Computed values

* Mn2GaGe (#139): DFT (r2SCAN) largest site-resolved magnetic moment 3.71 μB, magnetic polarization J 0.00 T, magnitude of the spin polarisation of the Fermi-level density of states 0.00 %, ferromagnetic stabilization energy relative to the lowest competing magnetic order -130 meV per magnetic atom
* Cr2As (#129): r2SCAN+rVV10 V/N 15.3 Å³ per atom [lab value: volume = 13.64 Å³/atom (diffraction)]